Calculated properties

Formula; Symmetry; Case; Method; Remark; Result; experiment
orthorhombic ruthenium diboride; Pmmn, no. 59; -; PET-OMat-S (machine-learned potential); without LO-TO splitting; highest phonon wavenumber at q = 0 (without LO–TO splitting) 802 1/cm; -
L10 FePt; P4/mmm; at 3 GPa; DFT-HSE06; -; total magnetic moment per atom 1.82 μ_B/atom; FePt (P4/mmm) at ambient pressure: net moment 1.7 μB/atom
cubic Cr2Co; Fd-3m, no. 227; -; r²SCAN+rVV10; -; volume 11.1 Å³ per atom; -
CuAl3; Pm-3m; -; DFT-r2SCAN; -; "D(E) averaged from about 0.2 eV below to about 0.2 eV above EF 0.343 states/eV per atom; ⟨vF⟩ 12.49 10⁵ m/s; direction-averaged Drude plasma frequency 10.69 eV; ρ0λ averaged over transport directions 6.042 10⁻¹⁶ Ω m²"; -
tetragonal Zr2Au3; P4/nmm, no. 129; -; MACE-MPA-0 (machine-learned potential); without LO-TO splitting; highest phonon wavenumber at q = 0 (without LO–TO splitting) 187 1/cm; -
tetragonal NaRhGa; P4/nmm, no. 129; -; DFT-HSE06; without LO-TO splitting; highest phonon wavenumber at q = 0 (without LO–TO splitting) 270 1/cm; -
tetragonal Sr2CaCu; P4mm, no. 99; -; DFT-HSE06; doubtful: it includes the strain energy of another functional's geometry; formation energy per atom 0.05 eV atom⁻¹; -
monoclinic Si3C2; Cm, no. 8; +1.6% biaxial strain in the (001) plane, other dimensions held; DFT-r2SCAN; -; "nearest-neighbor distance averaged over all atoms 1.872 angstrom; minimum first-shell distance around Si 1.851 angstrom; longest Si bond length in the first coordination shell 2.367 angstrom"; -
tetragonal Sr2MnSnO6; I4/m, no. 87; -; DFT-r2SCAN; without LO-TO splitting; highest phonon wavenumber at q = 0 (without LO–TO splitting) 785 1/cm; -
delafossite silver aluminium oxide; R-3m, no. 166; +2.4% biaxial strain in the (10-10) plane; PET-OMAD-S (machine-learned potential); -; "ΔE vs. the undeformed cell 15.17 meV per atom; average in-plane stress (tensile positive) 8.701 GPa"; -
hexagonal CoNi5; P-6m2, no. 187; -; DFT (LDA); -; "D(E) averaged from about 0.2 eV below to about 0.2 eV above EF 1.554 states/eV per atom; spin polarization P close to the Fermi level -78.49 %; largest on-site spin moment 1.588 μB"; -
Pb2SnSe2Te; Immm; -; DFT-r2SCAN; -; "lattice constant a 4.411 angstrom; lattice parameter b 6.249 angstrom; c-axis length 13.24 angstrom; mass density 7.449 g/cc; nearest-neighbor distance averaged over all atoms 3.074 angstrom; average bond length from Pb to its 6 closest atoms 3.150 angstrom"; -
C2SbO3; C2/m; -; r²SCAN+D3(BJ); -; formation energy per atom -0.90 eV atom⁻¹; -
InSe; C2/m; -4.5% uniaxial strain along [001]; rVV10; "doubtful: it relaxed to a cell whose proportions differ from the given one's by over 8%; without LO-TO splitting"; highest phonon wavenumber at q = 0 (without LO–TO splitting) 198 1/cm; unstrained InSe (γ (3R), R3m): highest zone-centre phonon 225 cm⁻¹ (single crystal, A1 nonpolar mode, Raman scattering)
InAl3PSb3; R3m; -3% uniaxial strain along [11-20], other dimensions held; PET-OMAD-S+D3(BJ) (machine-learned potential); -; min. optical phonon freq. at Γ (imag. as negative) 34.34 1/cm; -
orthorhombic La3CuNi; Cmcm, no. 63; -; DFT-HSE06; -; formation energy per atom -0.13 eV atom⁻¹; -
orthorhombic BaCaMo4O8; Amm2, no. 38; +1.2% uniaxial strain along [001]; DFT-PBEsol; -; "D(E) averaged from about 0.4 eV below to about 0.4 eV above EF 0.310 states/eV per atom; ΔE vs. the undeformed cell 1.303 meV per atom; uniaxial stress (tension positive) 2.971 GPa"; -
tetragonal La2Ta3NbRu6; I4mm, no. 107; -; DFT-PBEsol; -; volume 17.5 Å³ per atom; -
TiPdGe; P-62m; -; DFT-PBEsol; -; formation energy per atom -0.75 eV atom⁻¹; -
orthorhombic Cd3HgSeTe3; Amm2, no. 38; -; DFT-r2SCAN; -; "mass density 7.501 g/cc; nearest-neighbor distance averaged over all atoms 2.804 angstrom; lattice constant a 4.254 angstrom; lattice parameter b 11.81 angstrom; c-axis length 8.805 angstrom; mean distance between the Cd site and its first-shell neighbors 2.997 angstrom"; -
K2NiF4-type rubidium tetrafluorozincate; -; -; HSEsol+SOC; -; volume 16.3 Å³ per atom; -
rhombohedral SrNiF6; R-3m, no. 166; at 8 GPa; PET-OMAD-S (machine-learned potential); -; min. optical phonon freq. at Γ (imag. as negative) -73.89 1/cm; -
rhombohedral NaSbSe2; R-3m, no. 166; +1.5% biaxial strain in the (11-20) plane, other dimensions held; DFT-HSE06; -; calculated band gap Eg 1.08 eV; unstrained NaSbSe2 (Fm-3m): band gap 1.3 eV (298 K, approximate)
tetragonal platinous sulfide; P42/mmc, no. 131; at 9 GPa; DFT-PBEsol; without LO-TO splitting; highest phonon wavenumber at q = 0 (without LO–TO splitting) 510 1/cm; -
monoclinic dibismuth tritelluride; C2/m, no. 12; -; r²SCAN+D3(BJ); -; "lattice constant a 7.609 angstrom; lattice parameter b 4.391 angstrom; c-axis length 10.78 angstrom; mass density 7.599 g/cc; nearest-neighbor distance averaged over all atoms 3.097 angstrom; average bond length from Te to its 3 closest atoms 3.124 angstrom"; Bi2Te3 (hexagonal, R-3m): density 7.859 g/cm³ (298 K)
tetragonal CsRbLi2Se2; P4mm, no. 99; -; AM05; -; εs 9.2; -
rhombohedral In5Al2As4P3; R3m, no. 160; +4.5% shear strain between [1-100] and [0001]; DFT-HSE06; -; "calculated minimum vertical band gap 1.026 eV; ΔE vs. the undeformed cell 5.153 meV per atom; shear stress component 1.444 GPa"; -
rhombohedral Al2GaSb3; R3, no. 146; -; DD-RSH-CAM; -; calculated band gap Eg 1.09 eV; -
SrLiZn2Ga; Imm2; -; DFT-PBEsol; -; volume 20.5 Å³ per atom; -
trigonal Ga6PAs3Sb2; P3m1, no. 156; -; PET-OMat-S (machine-learned potential); -; volume 25.4 Å³ per atom; -
monoclinic In2BiSbS2; Cm, no. 8; -; r²SCAN+D3(BJ); -; "maximum phonon frequency at Γ (simulation cell) 286.9 1/cm; mixing energy relative to InSbS and InBiS in the C2/m structure -0.280 meV per atom"; -
orthorhombic MgCuAl; Imma, no. 74; at 15 GPa; EAM (force field); -; volume 14.7 Å³ per atom; -